Calculated properties

DFT (r2SCAN) gives LiGeTaO₅ (C2/c) a computed energy band gap of 4.34 eV.

HSE06@PBE gives the (010) surface of HfZrO4 (Pmmn) (3.6 Å film) a computed energy band gap of 5.54 eV.

HSE06@PBE gives a sheet of alpha-GeSe (Pnma) (3 layers) a computed energy band gap of 1.39 eV. In experiments on GeSe (Pnma), the band gap is 1.26 eV (nanostructure, 4 layers, diffuse reflectance).

DFT (r2SCAN) gives the (100) surface of Pd₂GeSi (Pmn2₁) (7.0 Å film) a computed energy band gap of 0.00 eV.

DFT (LDA) predicts that the (101̄0) surface of SiGe₅C₆ (P31m) (14.3 Å film) has a computed energy band gap of 0.33 eV.

PBE0@PBE predicts that the (001) surface of m-ZrO₂ (8.0 Å film) has a computed energy band gap of 6.59 eV. When bulk ZrO2 (P21/c) is measured, the band gap is 5.5 eV.

DFT (PBE) predicts that CoNiSi₄ (C2/m) has a computed energy band gap of 0.00 eV.

DFT (PBE) gives Bi2O2S (I4/mmm) a computed energy band gap of 0.82 eV.